DFT results

SnP (tin monophosphide) [I4mm], (110) slab, 13.5 Å thick layer by GGA-PBEsol (remark: doubtful) => electronic density of states near the Fermi level (within about 0.2 eV) 0.419 states/eV per atom
Ag [R-3m], (0001) surface, 4.7 Å film by revPBE (remark: doubtful) => electronic density of states near the Fermi level (within about 0.2 eV) 0.290 states/eV per atom
Nb [Im-3m], (110) surface, 9.4 Å film by PW91 => electronic density of states near the Fermi level (within about 0.2 eV) 1.324 states/eV per atom
(110)-oriented Heusler GeLiPd2 surface, 4.2 Å thick layer by LDA => electronic density of states near the Fermi level (within about 0.2 eV) 0.424 states/eV per atom
(100)-oriented AgAlCo surface [I4mm], 7.3 Å thick layer by GGA-PBE => electronic density of states near the Fermi level (within about 0.2 eV) 1.034 states/eV per atom
Pt2Sn3 [P63/mmc], (0001) surface, 19.5 Å film by PW91 => electronic density of states near the Fermi level (within about 0.2 eV) 0.397 states/eV per atom
(10-10)-oriented Cr2Ta surface [P63/mmc], 12.6 Å thick layer by GGA-PBEsol (remark: doubtful) => electronic density of states near the Fermi level (within about 0.2 eV) 1.145 states/eV per atom
(010)-oriented Si4VW surface [Cmmm], 7.8 Å thick layer by r2SCAN+rVV10 => electronic density of states near the Fermi level (within about 0.2 eV) 0.602 states/eV per atom
NiAgCu2 [P4mm] by r²SCAN => electronic density of states near the Fermi level (within about 0.2 eV) 0.474 states/eV per atom, mean Fermi velocity ⟨v_F⟩ 5.542 10⁵ m/s
(100)-oriented GdP2Pd2 surface [I4/mmm], 6.2 Å thick layer by r²SCAN (remark: doubtful) => electronic density of states near the Fermi level (within about 0.2 eV) 0.498 states/eV per atom, near-E_F spin polarization 26.19 %
(11-20)-oriented TiP-type AsHf surface [P63/mmc], 9.4 Å thick layer by GGA-PBEsol => electronic density of states near the Fermi level (within about 0.2 eV) 0.539 states/eV per atom
(100)-oriented Ge3SiTi2 surface [C2], 6.5 Å thick layer by rev-vdW-DF2 => electronic density of states near the Fermi level (within about 0.2 eV) 0.677 states/eV per atom
PbSe2Ta [P-6m2] by GGA-PBE => electronic density of states near the Fermi level (within about 0.2 eV) 0.422 states/eV per atom, mean Fermi velocity ⟨v_F⟩ 5.152 10⁵ m/s
(110)-oriented CsCl-type AuZn surface, 13.5 Å thick layer by GGA-PBE => electronic density of states near the Fermi level (within about 0.2 eV) 0.312 states/eV per atom
(11-20)-oriented CMoN2Nb2 surface [P-6m2], 4.4 Å thick layer by GGA-PBE => electronic density of states near the Fermi level (within about 0.2 eV) 0.794 states/eV per atom
HfSeTe [P3m1], 2D sheet, N = 2 layers by rev-vdW-DF2 => electronic density of states near the Fermi level (within about 0.2 eV) 0.151 states/eV per atom
Ta [Im-3m], (110) surface, 7.0 Å film by GGA-PBE => electronic density of states near the Fermi level (within about 0.2 eV) 1.341 states/eV per atom
Ta2V [Fmmm], (001) surface, 19.9 Å film by GGA-PBE => electronic density of states near the Fermi level (within about 0.2 eV) 1.369 states/eV per atom
ThTl3, thin (111)-oriented layer, t ≈ 11 Å, outermost Th atoms replaced with Y by GGA-PBEsol (remark: doubtful) => electronic density of states near the Fermi level (within about 0.2 eV) 0.711 states/eV per atom
L10 NiPt [P4/mmm] by WC => electronic density of states near the Fermi level (within about 0.2 eV) 1.480 states/eV per atom, mean Fermi velocity ⟨v_F⟩ 3.296 10⁵ m/s, near-E_F spin polarization -50.15 %, maximum site-projected spin moment 0.703 μB; vs experimental value: Ni0.5Pt0.5 (alloy, Fm-3m): ordered moment 0.28 μB (for Ni, magnetic diffuse neutron scattering)
Al2CHf6N [C2/m] by r²SCAN => electronic density of states near the Fermi level (within about 0.2 eV) 0.465 states/eV per atom
(010)-oriented O4RuW surface [Cmmm], 10.2 Å thick layer by r²SCAN => electronic density of states near the Fermi level (within about 0.2 eV) 0.382 states/eV per atom
SSeTi2 [Imm2] by GGA-PBEsol => electronic density of states near the Fermi level (within about 0.2 eV) 0.190 states/eV per atom
(110)-oriented MoTaW surface [I4mm], 6.7 Å thick layer by GGA-PBE => electronic density of states near the Fermi level (within about 0.2 eV) 0.974 states/eV per atom
(010)-oriented PdPtSi2 surface [Pmc21], 6.0 Å thick layer by GGA-PBE => electronic density of states near the Fermi level (within about 0.2 eV) 0.495 states/eV per atom
FeMo2, thin (001)-oriented layer, ~13 Å thick ({110} of the parent cubic lattice) by GGA-PBEsol => electronic density of states near the Fermi level (within about 0.2 eV) 0.906 states/eV per atom, near-E_F spin polarization 4.44 %, maximum site-projected spin moment 2.233 μB
D023 ZrAl3 [I4/mmm] by MS2 => electronic density of states near the Fermi level (within about 0.2 eV) 0.265 states/eV per atom
L12 Fe3Pd by vdW-DF => electronic density of states near the Fermi level (within about 0.2 eV) 1.066 states/eV per atom, mean Fermi velocity ⟨v_F⟩ 2.923 10⁵ m/s, near-E_F spin polarization -75.23 %, maximum site-projected spin moment 2.694 μB
dhcp Al [P63/mmc], (0001) surface, 11.8 Å film by r²SCAN => electronic density of states near the Fermi level (within about 0.2 eV) 0.450 states/eV per atom
PtGe2 [Pnnm], (001) surface, 7.3 Å film by GGA-PBEsol => electronic density of states near the Fermi level (within about 0.2 eV) 0.528 states/eV per atom
AuAg [R-3m], (10-10) surface, 5.9 Å film by revPBE => electronic density of states near the Fermi level (within about 0.2 eV) 0.378 states/eV per atom
TaVN2 [Imm2], (100) surface, 5.8 Å film by GGA-PBEsol => electronic density of states near the Fermi level (within about 0.2 eV) 0.748 states/eV per atom